Computed values

Compound, Symmetry, Case, Functional, Calculated band gap [eV], observed
Mg3PN, #62, -, HSE06, 2.37, -
RuSeS, P213, -, HSE06, 1.44, -
Pt7In16, #225, spin polarization neglected, r²SCAN, 0.00, -
ordered InGeTe0.5Se0.5, #160, -, HSE06, 0.41, -
Na7Mg8CdOF23, #6, -, HSE06, 4.90, -
KNaBi2Ti2O8, P21, -, HSE06, 3.92, -
half-Heusler YPdSb, F-43m, -, HSE06, 0.44, -
Sn2GeO6, #60, -, HSE06, 3.34, -
CdTe2, Pa-3, start: r²SCAN, GW (G0W0@r²SCAN), 1.12, "CdTe2 (Pa-3): band gap = 1.08 eV (film, indirect gap)"
GaOF, #59, -, r²SCAN+rVV10, 3.81, -
Li5PbGa3F18, #150, -, HSE06, 4.34, -
KIn(SH)4, #82, -, HSE06, 4.07, -
CdGeAs2N4, P21, start: r²SCAN, GW (G0W0@r²SCAN), 3.34, -
CsAlAs2Se5, #1, -, r²SCAN, 1.73, -
ordered MgSe0.5S0.5, #166, -, evGW0, 4.00, -
HfW3N6, #193, -, r²SCAN, 0.00, -
Rb3K3Sn2O3I4, #164, -, HSE06, 3.36, -
Sc5Pt2In4, Pbam, -, r²SCAN, 0.00, -
MgZrN2, P3m1, -, r²SCAN, 2.64, -
2H-VTe2, -, -, HSE06, 0.00, -
Ta19Nb4TlBi, #99, -, r²SCAN, 0.00, -
CaPd2Sn, #194, -, r²SCAN, 0.00, -
SiAs4Te7, #164, -, r²SCAN+D4, 0.20, -
pyrochlore Lu2Sn2O7, -, -, HSE06, 4.40, -